First-principles data

TASK run on SnGeSi6 [I-4], +1.2% biaxial strain parallel to (100) finished: theoretical smallest direct gap = 1.007 eV
vdW-DF2 run on Al2Ti [Cmmm], +1.5% biaxial strain parallel to (100) finished: volume = 17.0 Å³ per atom [measured: unstrained Al2Ti (Cmmm): volume 16.09 Å³/atom (diffraction)]
LDA run on Ga2Ni3IrMn2 [P-4m2] finished: net moment = 0.92 μB per atom
AM05 run on MgAg2HfSe4 [I-4] finished: volume = 26.7 Å³ per atom
rMS-RPBEl run on Pd2PtCoSi5 [P3m1], uniaxial strain ε = +1.5% along [0001] finished: density of states within about 0.2 eV of the Fermi level = 0.348 states/eV per atom
r2SCAN run on Sc3MgSe [Cmcm] finished: energy of formation = -0.66 eV per atom
PBEsol run on AlInPSb [Pmc2_1] finished: transverse speed of sound in a polycrystal = 2.537 km/s, elastic Debye temperature = 281.4 K, hole mass (harmonic mean over directions) = 0.260 m_e
BEEF-vdW run on Mo4Co3AlNb8 [Pm-3m] finished: reflectance at 589 nm = 64.08 %, refractive index at 589 nm = 4.383, extinction coefficient at 589 nm = 4.453, refractive index at 193 nm = 0.837, extinction coefficient at 193 nm = 2.712
PET-OMAD-S (machine-learned potential) run on CdSnSe2 [P4/mmm] finished: volume = 24.1 Å³ per atom
rVV10 run on V2Se5 [Pmmn] finished: lowest optical phonon at the zone centre (negative if imaginary) = -61.48 cm⁻¹
r2SCAN run on CdAg2SiO4 [I-4] finished: theoretical band gap = 0.20 eV
PET-OMat-S (machine-learned potential) run on Mg4Au3 [I4/mmm] finished: bulk modulus = 64 GPa
PBE0 run on Cd2Pb4Te5Se [C2/m], -3% biaxial strain parallel to (001) finished: energy relative to the unstrained cell = 11.98 meV/atom, mean in-plane stress, positive in tension = -2.082 GPa
HSE06 run on BiScSrBaO6 [R3] finished: energy of formation = -2.51 eV per atom
HSE06+D3 run on beta-acetonitrile (ethanenitrile) finished: theoretical smallest direct gap = 8.435 eV
PBEsol run on VAu [Pm-3m] finished: bulk modulus = 158 GPa
SevenNet-l3i5 (machine-learned potential) run on Ti2VCr2N5 [R3m] (remark: without LO-TO splitting) finished: top optical phonon = 593 cm⁻¹
MACE-MPA-0+D3(BJ) (machine-learned potential) run on BiLiO2 [P4/nmm] finished: volume = 13.9 Å³ per atom [measured: BiLiO2 (Ibam): volume 14.51 Å³/atom (diffraction)]
LDA run on RbBr [R3m], on the lattice of RbCl finished: hole mass (harmonic mean over directions) = 0.931 m_e
HSE06 run on V4Co3SrO12 [Im-3] (remark: doubtful: the run may have ended in a false, metastable or unconverged electronic or spin state) finished: largest spin moment on one atom = 1.007 μB
r2SCAN run on WAs [Cmcm] finished: lattice constant a = 3.264 Å, lattice constant b = 9.012 Å, lattice constant c = 12.94 Å, density = 13.55 g/cm³, mean distance to the nearest neighbour = 2.574 Å, shortest distance from As to its first shell of neighbours = 2.543 Å
HSEsol run on GaFeV [I4mm] finished: volume = 11.8 Å³ per atom
r2SCAN run on Sn4NbS8Se2 [P3m1] (remark: doubtful: it includes the strain energy of another functional's geometry) finished: energy of formation = -0.59 eV per atom
r2SCAN run on Zn5Hg3S5Se3 [P3m1], +0.5% biaxial strain parallel to (0001) finished: strain normal to the (0001) plane = -0.355 %